First-principles data

SrCaHf2O6 (space group I-42m) | GGA-PBEsol | volume: 13 Å³ per atom
MgTaRuIr (space group F-43m) | r²SCAN | volume: 15 Å³ per atom
CuAl2O4 (space group Fd-3m), -0.5% uniaxial strain along [001] | CHGNet 0.3.0 (machine-learned potential) | volume: 10 Å³ per atom; vs experimental value: unstrained CuAl2O4 (Fd-3m): volume = 9.33 Å³/atom (diffraction)
TlRuCrO6 (space group P-31m) | r²SCAN | volume: 12 Å³ per atom
MgMoN2 (space group P63/mmc) | GGA-PBEsol | volume: 10 Å³ per atom; vs experimental value: volume = 9.68 Å³/atom (298 K, diffraction)
Ge5SSe2Te2 (space group R-3m), pressure: 1 GPa | SOGGA11 | volume: 22 Å³ per atom
TaCu6Ni2 (space group C2/m) | MACE-MPA-0 (machine-learned potential) | volume: 12 Å³ per atom
YCuGe (space group P-6m2) | GGA-PBEsol | volume: 19 Å³ per atom
Pt2In (space group P6_3/mmc), biaxially strained by +1% in the (0001) plane | HSE | volume: 17 Å³ per atom
SnTiO3 (space group Amm2) | GGA-PBEsol | volume: 12 Å³ per atom
Na3Mn2SbO6 (space group C2/m) | r²SCAN | volume: 12 Å³ per atom; vs experimental value: volume = 11.72 Å³/atom (298 K, diffraction)
CoZr4N5 (space group I4/m), spins alternating (110) planes | GGA-PBEsol | volume: 11 Å³ per atom
Ba2LaTaO6 (space group P21/c) | HSE | volume: 16 Å³ per atom
Ge5SSe3Te (space group R3m), R3m ordered phase, 21% dissimilar pairs | r²SCAN | volume: 24 Å³ per atom
CrTi5HfN7 (space group R3m) | GGA-PBEsol | volume: 9 Å³ per atom
Mn3Al2Si (space group Cmmm) | HSEsol (remark: doubtful) | volume: 14 Å³ per atom
Mn2IrRu2PtAl2 (space group P-4m2) | HSEsol | volume: 13 Å³ per atom
CaGeTe2 (space group P4/mmm) | GGA-PBEsol | volume: 29 Å³ per atom
ZrPo (space group P63/mmc), +1.5% uniaxial strain along [1-100] | LDA | volume: 25 Å³ per atom; vs experimental value: unstrained ZrPo (P63/mmc): volume = 24.30 Å³/atom (diffraction)
CuGa4MnSe8 (space group R3m), biaxially strained by +3% in the (0001) plane | GGA-PBEsol | volume: 22 Å³ per atom
Cu2ZnSi2 (space group C2/m), -1% biaxial strain in the (001) plane | HSE | volume: 15 Å³ per atom
MgCN2 (space group R-3m), -2% uniaxial strain along [0001] | GGA-PBEsol | volume: 11 Å³ per atom
BaLaAlS4 (space group P2_1/m) | r²SCAN | volume: 26 Å³ per atom
Ag3In (space group I4/mmm) | PET-OMAD-S (machine-learned potential) | volume: 18 Å³ per atom; vs experimental value: Ag3In (Pm-3m): volume = 17.79 Å³/atom (diffraction)